HfRhCuAl (F4̄3m) was studied in HISS, where its calculated band gap equals 0.00 eV.

9R-BaRuO₃ was studied in WC, where its calculated band gap equals 0.00 eV.

Within HSE06, Ba₂LuWO₆ (C2/m) is found to have a calculated band gap of 0.00 eV.

Within r2SCAN-L, Pb₆CdTe₇ (I4/mmm) is found to have a calculated band gap of 0.74 eV.

Within HSEsol, Sb₂SSeTe (P2₁/m) ((010) plane strained biaxially by +3%, remaining dimensions unchanged) is found to have a calculated band gap of 0.67 eV.

Within HSE06, tetragonal AgInS₂ is found to have a calculated band gap of 1.52 eV. Measurements on it find a band gap of 1.91 eV (chalcopyrite, 300 K, direct, photoconductivity).

Within r²SCAN, Rb₂SnCl₂I₄ (C2/m) is found to have a calculated band gap of 1.02 eV.

Ti2GeC (R3m) was studied in HSE12s, where its calculated band gap equals 0.00 eV. Experimentally, Ti2GeC (P63/mmc) has a band gap of 0 eV (a metal, no gap).

Within SCAN, ScBi₂SbS₆ (P1) (+2.4% [001] uniaxial strain, lateral dimensions fixed) is found to have a calculated band gap of 1.88 eV.

Within r2SCANh, MgGeN₂ (R3̄m) ((101̄0) in-plane biaxial strain of -3%) is found to have a calculated band gap of 3.84 eV. In experiments on MgGeN2 (Pna21), the band gap is 4.28 eV (film, optical transmittance).

In₄Sb₃Se (Pmm2) was studied in r2SCAN-L, where its calculated band gap equals 0.00 eV.

LiCd₂AlSe₄ (I4̄) (2 GPa) was studied in GW (G0W0@r2SCAN), where its calculated band gap equals 3.19 eV.

ordered Ga₀.₂Al₀.₈N (Immm) (6 GPa) was studied in SCAN+rVV10, where its calculated band gap equals 3.93 eV.

Within GW (G0W0@r2SCAN), Sc2In2AlN5 (R-3m) is found to have a calculated band gap of 2.53 eV.

SnB₂TiS₆ (R3̄) was studied in HSE06, where its calculated band gap equals 1.02 eV.

Within BEEF-vdW, Cu3Au-type VIr₃ (9 GPa) is found to have a calculated band gap of 0.00 eV.

Fr₆O₂IBr (P6̄m2) was studied in HSE06, where its calculated band gap equals 2.34 eV.

Within HSE06, BeZn₃Te₄ (P3m1) is found to have a calculated band gap of 2.55 eV.

RbBe₄As₃ (P4/mmm) (with the lattice vectors of KBe₄As₃) was studied in r2SCAN0, where its calculated band gap equals 1.97 eV.

Within WC, TaCuAl2 (P4/mmm) is found to have a calculated band gap of 0.00 eV.

Within WC, KNa2P (Pmmn) (+0.75% biaxial strain in the (001) plane) is found to have a calculated band gap of 0.31 eV.

Within HSE06, Ga2O3 (Ia-3) (at 6 GPa) is found to have a calculated band gap of 4.57 eV. When Ga2O3 (C2/m) at ambient pressure is measured, the band gap is 4.9 eV (direct).

Ra3BaO4 (Cmmm) was studied in PBEsol, where its calculated band gap equals 1.67 eV.

Within LAK, K₂AgRhH₆ (P3̄m1) (with the lattice vectors of Rb₂AgRhH₆) is found to have a calculated band gap of 2.49 eV.